Calculated properties

AuYSeTe (P3m1, No. 156), pressure: 2 GPa by PET-OMat-S (machine-learned potential) → volume 29.4 Å³/atom
ordered CdSe0.5S0.25Te0.25 (Pmm2, No. 25) by DFT-r2SCAN → distance from Se to its farthest first-shell neighbor 2.674 angstrom
CuAlI3Br (Cm, No. 8) by PBE+D3(BJ) → formation energy per atom -0.74 eV per atom
ordered Sn0.5Ge0.5S (Pmc2_1, No. 26) by rVV10 → bulk modulus 32 GPa
HfZr2NbO8 (P-4m2, No. 115), (110)-plane biaxial strain: -1% by DFT-PBEsol → unit-cell parameter a 3.556 angstrom, c 10.12 angstrom, crystallographic density D_x 7.552 g/cm3, mean NN distance 2.063 angstrom, minimum distance from Zr to its nearest neighbors 2.072 angstrom, distance from Zr to its farthest first-shell neighbor 2.074 angstrom
MnCo (Pm-3m, No. 221) by vdW-DF-cx → elastic Debye temperature θ_D 534.3 K
Sn3ZnO4 (C2/m, No. 12) by rev-vdW-DF2 → calculated energy gap 0.70 eV
Au2O3 (Fdd2, No. 43) by DFT-PBE → c 4.057 angstrom, crystallographic density D_x 10.54 g/cm3 [experimental value: a = 10.52, b = 12.827, c = 3.838 Å (diffraction, on the paper's own axes), density = 10.61 g/cm³]
Cd2ScAl3O8 (R-3m, No. 166) by DFT-PBE (remark: doubtful: it includes the strain energy of another functional's geometry) → formation energy per atom -2.48 eV per atom
ordered Si0.5Ge0.5 (R-3m, No. 166), (11-20)-plane biaxial strain: -1.5% by GFN1-xTB (tight binding) (remark: doubtful: the gap is so narrow that the bands may be crossed or inverted) → calculated direct band gap 0.868 eV
Cs2TeCl3Br3 (R3m, No. 160) by DFT-PBE (remark: doubtful) → effective mass of electrons 0.52 m₀
MoAlN2 (P3m1) by DFT-PBE → crystallographic density D_x 5.529 g/cm3, mean NN distance 1.921 angstrom, unit-cell parameter a 3.018 angstrom, c 5.747 angstrom, mean distance d_avg of the 4 nearest atoms from the Mo site 2.079 angstrom
InGaAsSb (P3m1), -0.8% biaxial strain in the (10-10) plane by RPBE → density of electronic states g(E) within roughly 0.2 eV on either side of the Fermi level 0.083 states/eV per atom
β-Sn (I4_1/amd, No. 141), (001)-plane biaxial strain: -1% by GFN1-xTB (tight binding) → lowest q = 0 optical phonon frequency ν_opt (minus sign if imaginary) -54.20 cm^-1
In2AlN3 (P-3m1) by PET-OMat-S (machine-learned potential) → elastic stiffness constant C44 100.7 GPa
α-TiNBr by r2SCAN+rVV10 → volume 18.2 Å³/atom [experimental value: volume = 18.26 Å³/atom (diffraction)]
BAlNP (R3m, No. 160) by HSE06@PBE → calculated energy gap 1.55 eV
rock-salt NaF (Fm-3m, No. 225), (111)-plane biaxial strain: +2% by DFT-PBE → calculated energy gap 5.90 eV [experimental value: unstrained NaF (Fm-3m): band gap = 11.5 eV]
Sn3C2Ge (I-4m2) by DFT-r2SCAN → volume 19.8 Å³/atom
cubic SrHfO3 (Pm-3m) by GW (G0W0 from PBE) → calculated energy gap 5.52 eV [experimental value: band gap = 6.1 eV (cubic perovskite)]
Li5PS4Cl2 (Amm2, No. 38), under uniaxial strain of +1.5% in the [010] direction by GW (G0W0 from PBE) → calculated direct band gap 4.805 eV
Zn3TeO6 (R3, No. 146), (0001)-plane biaxial strain: -2.4% by DFT-PBEsol → unit-cell parameter a 5.079 angstrom, c 14.11 angstrom, crystallographic density D_x 6.633 g/cm3, mean NN distance 1.954 angstrom, minimum distance from Te to its nearest neighbors 1.928 angstrom, distance from Te to its farthest first-shell neighbor 1.957 angstrom
Ti6GaSb (P-6m2, No. 187), pressure: 2.5 GPa by DFT (LDA) → density of electronic states g(E) within roughly 0.2 eV on either side of the Fermi level 1.006 states/eV per atom
PbTiO3 (R3m, No. 160) by DFT-PBE → crystallographic density D_x 7.783 g/cm3, mean NN distance 1.997 angstrom, unit-cell parameter a 5.640 angstrom, mean distance d_avg of the 12 nearest atoms from the Pb site 2.859 angstrom [experimental value: PbTiO3 (P4mm): density = 7.9 g/cm³ (single crystal)]
MnFePtPd (Pmmm, No. 47) by DFT (LDA) (remark: not the ground state) → magnetization M 1.43 Bohr magnetons per atom
LuLaTe6, atomically thin sheet, isotropic in-plane strain of +1.5% by DFT-PBE → mean NN distance 3.170 angstrom, vertical height h between the lowest and highest atoms 9.222 angstrom, minimum distance from Te to its nearest neighbors 3.129 angstrom, distance from Te to its farthest first-shell neighbor 3.414 angstrom
LiCo2S2O2 (Cm, No. 8), (001)-plane biaxial strain: +1.6% by DFT-PBEsol (remark: doubtful) → density of electronic states g(E) within roughly 0.4 eV on either side of the Fermi level 0.572 states/eV per atom
ordered Mg0.625Zn0.375O (R3m, No. 160), (0001)-plane biaxial strain: -1% by DFT-PBE → calculated direct band gap 1.891 eV
ordered Ta0.4Nb0.6As (C2/m, No. 12), pressure: 3 GPa by DFT-PBEsol → volume 17.9 Å³/atom
SnPtS2Se2, atomically thin sheet by DFT-PBE (remark: doubtful) → conduction band minimum below the vacuum level 5.03 eV
ferruccite (NaBF4) (Cmcm, No. 63), +2.4% shear, axes [010] and [001] by DFT-PBEsol → effective mass of electrons 0.64 m₀
LiBO2 (P21/c), -1.5% biaxial strain in the (001) plane by DFT-r2SCAN → harmonic mean of the directional hole effective masses 2.018 m₀